DFT results

Q: What does PBEsol give for Sr3Nb2TiO9 [P-3m1]?
A: The ΔHf is -3.09 eV/atom.

Q: What does LDA give for BrF4P [P4/nmm] (remark: doubtful)?
A: The hole effective mass (harmonic mean over directions) is 2.000 m_e.

Task: estimate the SevenNet-0 (machine-learned potential) result for the Cu-Ni-Sn compound Cu2NiSn [Amm2] ((001)-plane biaxial strain: -2%).
Answer: E(ε) − E(0) 4.818 meV per atom and average in-plane stress (tensile positive) -2.674 GPa

Q: What does PET-OMAD-S (machine-learned potential) give for tungstia (WO3) [P-42_1m] ((001)-plane biaxial strain: +1.5%)?
A: The atomic volume is 14.1 Å³ per atom.
In experiments on unstrained WO3 (P21/c), the volume is 13.24 Å³/atom (diffraction).

Q: What does r²SCAN give for anatase-type SnO2 [I41/amd] (-4.5% biaxial strain in the (100) plane)?
A: The CBM effective mass is 0.28 m_e.
In experiments on unstrained SnO2 (P42/mnm), the electron mass is 0.3 m_e (density-of-states).

Q: What does PET-OMAD-S+D3(BJ) (machine-learned potential) give for the lanthanum titanium tantalum oxide LaTiTaO6 [Pna2_1] ((001)-plane biaxial strain: -2.25%)?
A: The E(ε) − E(0) is 12.60 meV per atom and the average in-plane stress (tensile positive) is -7.469 GPa.

Q: What does PBE0@PBE give for W2TeO9 [Cmmm] (+4.5% shear strain between [001] and [010])?
A: The calculated minimum direct band gap is 3.670 eV.

Task: estimate the MACE-MPA-0 (machine-learned potential) result for Hf2VN3 [P-3m1] (-1.2% biaxial strain in the (11-20) plane).
Answer: E(ε) − E(0) 4.502 meV per atom and average in-plane stress (tensile positive) -5.728 GPa

Task: estimate the r²SCAN result for the barium lanthanum tantalum oxide Ba2LaTaO6 [R-3] ((0001) biaxial strain, ε∥ = +4.5%, ε⊥ = 0).
Answer: E(ε) − E(0) 56.62 meV per atom and average in-plane stress (tensile positive) 10.98 GPa

Q: What does rSCAN give for R-phase bismuth iron oxide (+2% uniaxial strain parallel to [0001]) (remark: not the ground state)?
A: The total magnetic moment per atom is 1.00 μB/atom.
In experiments on BiFeO3 (perovskite), the saturation moment per atom is 0.01 μB (in a saturating field, 5 K, weak ferromagnetism of canted antiferromagnet, epitaxial film, SQUID magnetometry).

Q: What does PBEsol give for InMoS8SnY [I-4m2] (under an applied pressure of 3 GPa)?
A: The unit cell dimension a is 8.518 angstrom, the lattice constant c is 7.807 angstrom, the mass per unit volume is 3.957 g/cm³, the average nearest-neighbor distance ⟨dNN⟩ is 2.332 angstrom, the minimum distance from Mo to its nearest neighbors is 2.154 angstrom and the longest Mo–neighbour distance in the first coordination sphere is 2.154 angstrom.

Task: estimate the PBE result for the rubidium lanthanum manganese arsenide RbLaMn4As4 [C2/m] (+4.5% shear deformation between [010] and [001]).
Answer: largest local spin magnetic moment μ_spin 3.442 μB, E(ε) − E(0) 4.570 meV per atom and shear stress τ 1.520 GPa

Task: estimate the PBEsol result for nickeline (NiAs) [P63/mmc] (-2% biaxial strain in the (0001) plane).
Answer: atomic volume 13.6 Å³ per atom
When unstrained NiAs (P63/mmc) is measured, the volume is 14.07 Å³/atom (diffraction).

Q: What does rVV10 give for AlB3N4 [C2/m]?
A: The hole effective mass (harmonic mean over directions) is 1.605 m_e.

Q: What does r²SCAN give for the Pd-Mn compound Pd3Mn [Pm-3m] (at the lattice parameters of Ni3Mn)?
A: The total magnetic moment per atom is 1.12 μB/atom.

Q: What does MACE-MPA-0 (machine-learned potential) give for PdNiSn8 [C222]?
A: The ΔHf is -0.18 eV/atom.